Calculated properties

With HISS, we obtain for delta′-NbN (P63/mmc) (+0.75% [1-100] uniaxial strain) a calculated Eg of 0.00 eV. In the lab, unstrained NbN (Fm-3m) shows a band gap of 0 eV (a metal, no gap). Calculations on BaSrPtGa (R3m) (external pressure of 2 GPa) with LDA yield a calculated Eg of 0.00 eV. With LDA, we obtain for Sn2PbSi (I-42d) (+2% [110] uniaxial strain) a calculated Eg of 0.00 eV. Calculations on Ti2Co2NiAl (P2/m) with HSE06 yield a calculated Eg of 0.00 eV. Calculations on Ba4Te3S (Pm-3m) with HSE12 yield a calculated Eg of 2.69 eV. With TPSS, we obtain for TaCr2SiC4 (P3m1) (at 4.5 GPa) a calculated Eg of 0.00 eV. Calculations on GaAl5P5As (Cm) ((001) plane strained biaxially by +2%) with HISS yield a calculated Eg of 2.41 eV. Calculations on HgCd5S2Te4 (P3m1) with B1WC yield a calculated Eg of 0.76 eV. With HSE06, we obtain for Ti6HfAl (P-6m2) ((0001) plane strained biaxially by -0.5%) a calculated Eg of 0.00 eV. Calculations on TiW3 (Fm-3m) with HSE06 yield a calculated Eg of 0.00 eV. Calculations on La2GeMoO8 (I-4) ((001) plane strained biaxially by +2.4%) with revM06 yield a calculated Eg of 6.03 eV. With HSE06, we obtain for Cd2PbS2Te (I-4m2) a calculated Eg of 1.73 eV. Calculations on AgIr2Cu (P4/mmm) with HSEsol yield a calculated Eg of 0.00 eV. Calculations on Pd2CuAl3 (P4/mmm) with HSE12s yield a calculated Eg of 0.00 eV. Calculations on NaLaRuH6 (F-43m) (applied [001]–[110] shear of +6.75%) with HISS yield a calculated Eg of 4.32 eV. Calculations on rock-salt YN (-3% [001] uniaxial strain) with HSE06 yield a calculated Eg of 0.88 eV. As measured, unstrained YN (Fm-3m) has a band gap of 1.5 eV. With HSE06, we obtain for delafossite CuInO2 (applied [11-20]–[1-100] shear of +1.2%) a calculated Eg of 1.70 eV. Calculations on AsN (Cm) with HSE06+D3(BJ) yield a calculated Eg of 2.30 eV. With LMBJ, we obtain for Sr2CdSb2 (Cmc21) ([001] axis strained by +1%, remaining dimensions unchanged) a calculated Eg of 1.14 eV. Calculations on YInO3 (Pnma) ((001) plane strained biaxially by +1.5%) with HSE06 yield a calculated Eg of 4.17 eV. In the lab, unstrained YInO3 (P63cm) shows a band gap of 3.8 eV (powder, diffuse reflectance edge). Calculations on CdHg3Zn4S8 (P3m1) with GW (G₀W₀@r2SCAN) yield a calculated Eg of 1.12 eV. With PBEsol, we obtain for Mg7Se6Te (R3m) a calculated Eg of 1.39 eV. Calculations on MgHgS2 (R3m) (keeping the MgCdS2 lattice) with PBEsol yield a calculated Eg of 0.73 eV. With WC, we obtain for Sc2InGaN4 (Cmmm) (+3.6% biaxial strain in the (100) plane, other dimensions held) a calculated Eg of 0.00 eV. With PBEsol, we obtain for NiAs-type ScTe (-2% [1-100] uniaxial strain) a calculated Eg of 0.00 eV. With BEEF-vdW, we obtain for Pt2AuCu2 (C2/m) a calculated Eg of 0.00 eV. Calculations on CaInAlCl6 (P312) with r2SCAN yield a calculated Eg of 3.89 eV. With r2SCAN+SOC, we obtain for TaGe2 (P6222) (external pressure of 15 GPa) a calculated Eg of 0.00 eV. In experiments on TaGe2 (C40, P6222) at ambient pressure, the band gap is 0 eV (a metal, no gap). Calculations on Mg2SiO4 (Fd-3m) (+1.5% uniaxial strain along [111]) with HSE06 yield a calculated Eg of 6.86 eV. In the lab, unstrained Mg2SiO4 (forsterite, Pnma) shows an optical gap of 7.5 eV (single crystal, onset of absorption, possibly excitonic, band gap may be higher, optical transmission). With SOGGA, we obtain for β-PbO2 (-0.75% [100] uniaxial strain) a calculated Eg of 0.00 eV. Measurements on unstrained PbO2 (β, P42/mnm) find an optical gap of 1.7 eV. Calculations on hexagonal diamond Sn (P63/mmc) (-1% biaxial strain in the (0001) plane) with PBEsol+SOC yield a calculated Eg of 0.00 eV. In experiments on unstrained Sn (α (gray tin)), the band gap is 0.0 eV. With LDA (VWN), we obtain for InS (Pnnm) ((100) plane strained biaxially by -3.6%) (remark: doubtful: the result may owe much to the strain of another method's geometry) a calculated Eg of 1.73 eV. In the lab, unstrained InS (orthorhombic, Pnnm) shows a band gap of 1.9 eV.